Task: estimate the hybrid DFT (HSE06) result for Cd3Se2Te (space group I-4m2).
Answer: calculated band gap 1.3 eV

Q: What does PBE0-1/3 give for Ba2CaSnTe4 (barium calcium tin telluride) (space group No. 10)?
A: The calculated band gap is 3.1 eV.

Task: estimate the hybrid DFT (HSE06) result for the (100) facet of BaAu3Ge (barium gold germanide) (space group No. 107) (11.9 Å thin film).
Answer: calculated band gap 0.0 eV

Q: What does hybrid DFT (HSE06) give for the (010) facet of MgCd3HgTe5 (magnesium cadmium mercury telluride) (space group No. 8) (6.9 Å thin film)?
A: The calculated band gap is 2.2 eV.

Q: What does hybrid DFT (HSE06) give for the Sc3SiSe2 (001) surface (space group No. 71) (11.5 Å thin film)?
A: The calculated band gap is 0.0 eV.

Q: What does hybrid DFT (HSE06) give for a (001)-oriented slab of GeO2 (thickness of about 10 Å, with substitution of the outermost O by S)?
A: The calculated band gap is 3.5 eV.

Task: estimate the DFT (PBEsol) result for the (100) facet of MgCd4S5 (magnesium cadmium sulfide) (space group No. 119) (4.1 Å thin film).
Answer: calculated band gap 2.2 eV

Q: What does hybrid DFT (HSE06) give for the tetragonal U3Si (101) surface (7.3 Å thin film)?
A: The calculated band gap is 0.0 eV.
In experiments on bulk U3Si (I4/mcm), the band gap is 0 eV (metallic, no gap).

Task: estimate the DFT (LDA) result for an ultrathin sheet of Pt3SeS5 (space group No. 8) (number of layers: 2).
Answer: calculated band gap 0.9 eV

Q: What does WC give for Sc5Ni (space group P-1)?
A: The calculated band gap is 0.0 eV.

Q: What does HISS give for the (100) facet of ScPd4Au3 intermetallic (space group No. 139) (8.2 Å thin film)?
A: The calculated band gap is 0.0 eV.

Task: estimate the HISS result for the (110) facet of Sr2PdAg intermetallic (space group No. 225) (7.9 Å thin film).
Answer: calculated band gap 0.0 eV

Task: estimate the DFT (r2SCAN) result for the BSi2P (110) surface (space group No. 122) (8.8 Å thin film).
Answer: calculated band gap 0.0 eV

Q: What does HSE03 give for the (100) facet of SrZnO2 (strontium zinc oxide) (space group No. 62) (14.5 Å thin film) (remark: doubtful: the cells may differ in a second way, such as a distortion that only some of them made, so their differences needn't come from the stated change)?
A: The calculated band gap is 2.2 eV.
When SrZnO2 (Pnma) is measured, the band gap is 3.95 eV (nanostructure, optical absorption edge).

Q: What does hybrid DFT (HSE06) give for the (110) facet of RhSn4 intermetallic (space group No. 142) (8.9 Å thin film)?
A: The calculated band gap is 0.0 eV.

Q: What does hybrid DFT (HSE06) give for a (010)-oriented slab of Au6Ag5Sn intermetallic (thickness ≈ 9 Å, indexed as {11-20} in the underlying hexagonal cell, Li substituted for the outermost Ag)?
A: The calculated band gap is 0.0 eV.